{"compound": "MnN", "space_group": "P6₃mc", "experiment": "MnN (I4/mmm): bulk modulus 173 GPa (powder, X-ray diffraction in a diamond anvil cell)", "method": "r²SCAN", "bulk modulus B [GPa]": 146}
{"compound": "Hg2CdZnTe4", "space_group": "I-42m", "method": "r²SCAN+rVV10", "bulk modulus B [GPa]": 45}
{"compound": "Pd₃CuO₄", "space_group": "Pnnm", "method": "r²SCAN+U", "bulk modulus B [GPa]": 176}
{"compound": "MnBiSbO₆", "space_group": "P312", "method": "r²SCAN+rVV10", "bulk modulus B [GPa]": 159}
{"compound": "K2C6F", "space_group": "P-3m1", "method": "r²SCAN", "bulk modulus B [GPa]": 79}
{"compound": "Sc2Ni20ZnB6", "space_group": "Fm-3m", "method": "r²SCAN", "bulk modulus B [GPa]": 227}
{"compound": "Sc₂Cu₃YS₆", "space_group": "R3", "method": "r²SCAN", "bulk modulus B [GPa]": 86}
{"compound": "Al₅ScN₅", "space_group": "P3m1", "method": "r²SCAN", "bulk modulus B [GPa]": 181}
{"compound": "AlGaAgNaO₄", "space_group": "P3m1", "method": "r²SCAN+rVV10", "bulk modulus B [GPa]": 157}
{"compound": "Ni₃Ge₂", "space_group": "P-6m2", "method": "r²SCAN", "bulk modulus B [GPa]": 175}
{"compound": "NiPdB₂O₆", "space_group": "R-3", "method": "r²SCAN+U", "bulk modulus B [GPa]": 181}
{"compound": "MgCu₂O₄", "space_group": "I4₁/a", "method": "r²SCAN", "bulk modulus B [GPa]": 145}
{"compound": "Tl3Cu2V2O8", "space_group": "P-1", "method": "r²SCAN+U", "bulk modulus B [GPa]": 27}
{"compound": "O3-TiLiS₂", "method": "r²SCAN", "bulk modulus B [GPa]": 66}
{"compound": "Sn₄Ga₃Hg₂Cu₃Se₁₆", "space_group": "P-4", "method": "r²SCAN", "bulk modulus B [GPa]": 35}
{"compound": "Ir₃Rh₂AgSb₄Te₂Se₆", "space_group": "P-1", "method": "r²SCAN+rVV10", "bulk modulus B [GPa]": 122}
{"compound": "WO₃", "space_group": "P6", "experiment": "WO3 (P21/c): bulk modulus 27 GPa", "method": "r²SCAN+U", "bulk modulus B [GPa]": 49}
{"compound": "Pt₆SbAsTe₂", "space_group": "P2₁/m", "method": "r²SCAN+D4", "bulk modulus B [GPa]": 79}
{"compound": "BaLaOF3", "space_group": "P4/nmm", "method": "r²SCAN", "bulk modulus B [GPa]": 86}
{"compound": "RhAlSr₂O₆", "space_group": "Fm-3m", "method": "r²SCAN", "bulk modulus B [GPa]": 182}
{"compound": "Au₃Ge₂Si₃P₆", "space_group": "I-43m", "method": "r²SCAN", "bulk modulus B [GPa]": 93}
{"compound": "NbCuO₃", "space_group": "C2/m", "method": "r²SCAN+U", "bulk modulus B [GPa]": 54}
{"compound": "Ti₂BiGdO₇", "space_group": "P2₁", "method": "r²SCAN+U", "bulk modulus B [GPa]": 156}
{"compound": "CuLa₃O₆", "space_group": "P2/m", "method": "r²SCAN+U+rVV10", "bulk modulus B [GPa]": 134}